Calculated properties

Ni4SiGe3 in Pm (sheared by +2.4% between the [001] and [010] axes) was studied in AM05+SOC, where its average DOS within approximately ±0.2 eV of the Fermi level equals 0.291 states/eV per atom.

CrN in I4/mmm was studied in BLYP, where its maximum spin magnetic moment on a single atom equals 2.330 μB. Experiment gives CrN (phase not stated) an ordered moment of 2.36 μB (for Cr, 4.2 K, low-temperature distorted phase, neutron diffraction).

Within revPBE, Ba2NbSnO6 in P4/mmm (remark: doubtful) is found to have an average DOS within approximately ±0.2 eV of the Fermi level of 0.117 states/eV per atom.

LiNbO2 in P63/mmc (+1% biaxial strain in the (11-20) plane) was studied in optB88-vdW, where its directional harmonic mean hole mass ⟨1/m_h*⟩⁻¹ equals 0.674 m_0.

Within DFT (PBE), an ultrathin sheet of PtSe2 (in-plane uniaxial ε = -1.2%, ⊥ shortest lattice translation) (remark: doubtful: the k-points may have missed a band edge, or a crossing of bands) is found to have a calculated energy gap of 1.29 eV.

Within HSE06 hybrid DFT, BaPbZrHfO6 in Pmmm is found to have a calculated lowest direct bandgap of 5.202 eV.

TiWZn6 in P4/mmm was studied in PET-OMat-S (machine-learned potential) (remark: without LO-TO splitting), where its top zone-centre optical mode equals 263 1/cm.

beta-FeB in Pnma was studied in DFT (PBEsol), where its mass per unit volume equals 7.087 g/cm^3, its nearest-neighbor distance averaged over all atoms equals 1.958 Å, its a equals 5.350 Å, its unit cell dimension b equals 2.942 Å, its c equals 3.969 Å and its mean Fe-site bond distance (CN = 7) equals 2.128 Å. When it is measured, the density is 6.75 g/cm³ and a = 5.505 Å (powder XRD, on the paper's own axes).

Within DFT (PBE), CsPbCl2I in Pmmm is found to have a directional harmonic mean hole mass ⟨1/m_h*⟩⁻¹ of 1.060 m_0.

CsCl-type MgAu (under 12 GPa pressure) was studied in DFT-LDA, where its average DOS within approximately ±0.2 eV of the Fermi level equals 0.250 states/eV per atom and its avg. Fermi velocity v_F equals 13.24 10⁵ m/s.

YLaSi2O7 in C2 was studied in DFT (PBE), where its V/N equals 14.0 Å³/atom.

Within DFT (PBEsol), TaNbN in P3m1 is found to have an a of 3.097 Å, a c of 4.810 Å, a mass per unit volume of 11.97 g/cm^3, a nearest-neighbor distance averaged over all atoms of 2.153 Å, a min. N–1NN distance of 2.149 Å and a maximum first-shell bond length around nitrogen of 2.160 Å.

Cu3Au-type MnPt3 was studied in DFT-LDA, where its V/N equals 14.1 Å³/atom. When MnPt3 (Pm-3m) is measured, the volume is 14.80 Å³/atom (diffraction).

NbSi3C2Ge2 in Amm2 (under 2.5 GPa pressure) was studied in GFN1-xTB (tight binding) (remark: doubtful: it relaxed to a cell whose proportions differ from the given one's by over 8%), where its V/N equals 16.0 Å³/atom.

MgZn3O4 in Pmm2 was studied in DFT (PBE), where its electron effective mass m* equals 0.20 m_0.

AgCuO in Cmme (under 10 GPa pressure) was studied in DFT (PBEsol), where its calculated energy gap equals 0.00 eV.